Simulation summary

Task: estimate the r2SCAN+D3(BJ)-ATM+SOC result for PtRh3 [Cmmm].
Answer: density of electronic states g(E) within roughly 0.2 eV on either side of the Fermi level 1.382 states/eV per atom and average band velocity magnitude at E_F 4.137 10⁵ m/s

Q: What does WC give for PdSnSe2 [R-3m]?
A: The volume is 21.6 Å3/atom.

Task: estimate the PBEsol result for Cs3Cl2Br [P-3m1].
Answer: formation enthalpy -1.99 eV atom⁻¹

Task: estimate the PBEsol result for Ga3AlP2Bi2 [P3m1].
Answer: volume 25.5 Å3/atom

Q: What does optPBE-vdW give for Lu3ScIn4 [I4/mmm]?
A: The density of electronic states g(E) within roughly 0.4 eV on either side of the Fermi level is 0.797 states/eV per atom and the energy relative to the composition-weighted average of ScIn and LuIn in their P4/mmm forms is 6.332 meV/atom.

Q: What does LDA give for ZnSiO3 [Ibam] (remark: doubtful: it includes the strain energy of another functional's geometry)?
A: The formation enthalpy is -2.52 eV atom⁻¹.
In experiments on ZnSiO3 (phase not stated), the formation enthalpy is -1260 kJ/mol (298 K).

Task: estimate the r2SCAN result for Cs3RbBr8 [Cm] (remark: doubtful).
Answer: electron effective mass m* 1.17 m0

Q: What does PBEsol give for Ti6Sn2O [P-3m1] (remark: doubtful)?
A: The intrinsic resistivity at 300 K is 139.2 μΩ cm.

Q: What does PBEsol give for CaSnZnSb2 [Cmc21] (remark: doubtful: the k-mesh, or the interpolation on it, may be too coarse)?
A: The cell length a is 4.813 Å, the unit cell dimension b is 16.04 Å and the unit-cell parameter c is 6.862 Å.

Task: estimate the r2SCAN result for SrCa [R-3m].
Answer: ρλ perpendicular to the c-axis 13.54 10⁻¹⁶ Ω m² and out-of-plane (c-axis) ρλ product 14.48 10⁻¹⁶ Ω m²

Q: What does r2SCAN+D3(BJ)-ATM give for Rb4AgH5 [R-3m] (remark: without LO-TO splitting)?
A: The maximum zone-center phonon frequency (no LO-TO splitting) is 865 cm-1.

Q: What does r2SCAN give for NbTi2Ru [P4/mmm]?
A: The volume is 16.0 Å3/atom.

Task: estimate the TASK result for HfZrO4 [Pmmn] (+1.5% shear, axes [010] and [100]).
Answer: computed smallest direct gap 5.433 eV

Task: estimate the r2SCAN result for CdTl4P4S [R3m].
Answer: cell length a 4.258 Å, unit-cell parameter c 52.11 Å, volumetric mass density 6.612 g cm⁻³, average nearest-neighbor distance ⟨d_NN⟩ 2.588 Å, minimum first-shell coordination distance d_min of S 2.614 Å and d_max from S to its first coordination shell 2.615 Å

Q: What does r2SCAN give for CsAcF4 [P4/mmm] (under uniaxial strain of +1% in the [001] direction)?
A: The ε(0) is 7.4.

Task: estimate the SevenNet-l3i5 (machine-learned potential) result for Cu3AsTe2Se2 [C2] (under uniaxial strain of +1% in the [001] direction).
Answer: softest optical mode frequency at q = 0 (negative if unstable) 45.10 cm-1

Task: estimate the PBEsol result for Fr6Te2SeS [P3] (remark: without LO-TO splitting).
Answer: maximum zone-center phonon frequency (no LO-TO splitting) 361 cm-1

Q: What does r2SCAN give for Ba3Sr [Fm-3m]?
A: The intrinsic resistivity at 300 K is 52.7 μΩ cm.

Q: What does PBEsol give for LaAlSeS [Pm] (+1.6% biaxial (001) strain at constant perpendicular cell length)?
A: The strain energy is 5.581 meV/atom and the mean in-plane stress σ_∥ (positive = tensile) is 2.360 GPa.

Task: estimate the N12 result for Ni3SbSn2 [P6/mmm].
Answer: formation enthalpy -0.36 eV atom⁻¹

Q: What does r2SCAN give for MgCu2GeTe2Se2 [Fmm2]?
A: The average bond length from Te to its 4 closest atoms is 2.626 Å.

Task: estimate the r2SCAN result for WInO4 [P2_1/c] (under uniaxial strain of -1.2% in the [100] direction).
Answer: density of electronic states g(E) within roughly 0.4 eV on either side of the Fermi level 0.399 states/eV per atom, strain energy 0.800 meV/atom and uniaxial stress (tension positive) -1.730 GPa

Task: estimate the PBEsol result for BeZnSe2 [P3m1] (uniaxially strained by -4.5% along [0001], zero transverse strain).
Answer: computed smallest direct gap 2.511 eV

Task: estimate the HSE06 result for Ta3Pd2 [I4/mmm] (+1% biaxial strain in the (001) plane).
Answer: computed band gap E_g 0.00 eV

Q: What does HSE06 give for Cu2HgTiSSe3 [Cm]?
A: The computed smallest direct gap is 1.239 eV.

Task: estimate the HSE06 result for HfTaPdSb3 [I2_12_12_1] (remark: doubtful).
Answer: energy relative to the composition-weighted average of Ta2PdSb3 and Hf2PdSb3 in their P-4m2 forms 11.34 meV/atom

Q: What does PBEsol give for Zn3CoN [P4/mmm] (under uniaxial strain of -1% in the [001] direction) (remark: without LO-TO splitting)?
A: The maximum zone-center phonon frequency (no LO-TO splitting) is 794 cm-1.

Task: estimate the LAK result for Rh2PdAl3 [P4/mmm].
Answer: formation enthalpy -0.99 eV atom⁻¹

Task: estimate the DD-RSH-CAM result for AgAlSTe [I212121].
Answer: computed band gap E_g 2.25 eV

Q: What does LDA give for CuSc2O [R3m] (under biaxial strain of -3% in the (0001) plane)?
A: The volume is 13.2 Å3/atom.

Task: estimate the PET-OMat-S (machine-learned potential) result for chalcostibite CuSbS2 (under 4 GPa pressure).
Answer: volume 19.8 Å3/atom
As measured, CuSbS2 (Pnma) at ambient pressure has a volume of 20.69 Å³/atom (diffraction).

Task: estimate the MACE-MPA-0 (machine-learned potential) result for La3AlC [Pm-3m] (remark: without LO-TO splitting).
Answer: maximum zone-center phonon frequency (no LO-TO splitting) 135 cm-1